Computed values

CInYb3 (space group Pm-3m, No. 221) / r2SCAN meta-GGA / log moment slope with log volume -0.88 / hydrostatic bulk modulus 60.8 GPa
ScNb2Zn6 (space group P6/mmm) / r2SCAN meta-GGA / log moment slope with log volume -0.57 / hydrostatic bulk modulus 124 GPa
AgCuF4 (space group P2_1/c, No. 14) / r2SCAN meta-GGA / log moment slope with log volume -0.02 / hydrostatic bulk modulus 39.1 GPa
Fe6Ge6Lu (space group P6/mmm, No. 191) / r2SCAN meta-GGA / log moment slope with log volume 0.88 / hydrostatic bulk modulus 130 GPa
O4RhSr2 (space group I4_1/acd, No. 142) / r2SCAN meta-GGA / log moment slope with log volume 0.07 / hydrostatic bulk modulus 137 GPa
BaCoZn3 (space group Pm-3m) / r2SCAN meta-GGA / log moment slope with log volume 3.09 / hydrostatic bulk modulus 60.1 GPa
Mn3P (space group I-4) / r2SCAN meta-GGA / log moment slope with log volume 1.12 / hydrostatic bulk modulus 74.1 GPa
CdHg2Ti (space group P4/mmm, No. 123) / r2SCAN meta-GGA / log moment slope with log volume 2.27 / hydrostatic bulk modulus 78.0 GPa
Ti2In3 (space group P4/m) / r2SCAN meta-GGA / log moment slope with log volume 6.00 / hydrostatic bulk modulus 86.8 GPa
Co2NiRh (space group I-4m2, No. 119) / r2SCAN meta-GGA / log moment slope with log volume 0.49 / hydrostatic bulk modulus 219 GPa
Se8V5 (space group C2/m, No. 12) / r2SCAN meta-GGA / log moment slope with log volume 0.36 / hydrostatic bulk modulus 62.6 GPa
AuGdMg (space group P-62m, No. 189) / r2SCAN meta-GGA / log moment slope with log volume 0.05 / hydrostatic bulk modulus 73.3 GPa
AgCo4NiS8 (space group F-43m, No. 216) / r2SCAN meta-GGA / log moment slope with log volume 4.53 / hydrostatic bulk modulus 106 GPa
Fe2Ni2Pd3 (space group C2/m) / r2SCAN meta-GGA / log moment slope with log volume 0.35 / hydrostatic bulk modulus 183 GPa
ClFe3Na2O14P4Rb (space group C2/c, No. 15) / r²SCAN+U / log moment slope with log volume 0.03 / hydrostatic bulk modulus 61.1 GPa
Cu2MnPt (space group I4/mmm, No. 139) / r2SCAN meta-GGA / log moment slope with log volume 0.28 / hydrostatic bulk modulus 166 GPa
FePd3 (space group P63/mmc) / r2SCAN meta-GGA / log moment slope with log volume 0.05 / hydrostatic bulk modulus 184 GPa [expt.: FePd3 (atomically ordered cubic (Cu3Au type), Pm-3m): bulk modulus = 188 GPa (single crystal, high-pressure single-crystal neutron diffraction)]
CuMnNbS4 (space group Imma, No. 74) / r2SCAN meta-GGA / log moment slope with log volume 0.51 / hydrostatic bulk modulus 80.0 GPa
Sn2Ta3Ti3 (space group R32, No. 155) / r2SCAN meta-GGA / log moment slope with log volume 3.02 / hydrostatic bulk modulus 147 GPa
IrO4Sr (space group Pbcm, No. 57) / r2SCAN meta-GGA / log moment slope with log volume 0.74 / hydrostatic bulk modulus 130 GPa
B31 MnP / r2SCAN meta-GGA / log moment slope with log volume 2.06 / hydrostatic bulk modulus 106 GPa [expt.: bulk modulus = 116 GPa (MnP-type orthorhombic, high-pressure diffraction)]
BiHfTi4 (space group C2/m, No. 12) / r2SCAN meta-GGA / log moment slope with log volume 3.35 / hydrostatic bulk modulus 102 GPa
GaPtRh (space group Pnma, No. 62) / r2SCAN meta-GGA / log moment slope with log volume 2.60 / hydrostatic bulk modulus 218 GPa
Fe4V5Zn (space group P4/mmm, No. 123) / r2SCAN meta-GGA / log moment slope with log volume 1.66 / hydrostatic bulk modulus 122 GPa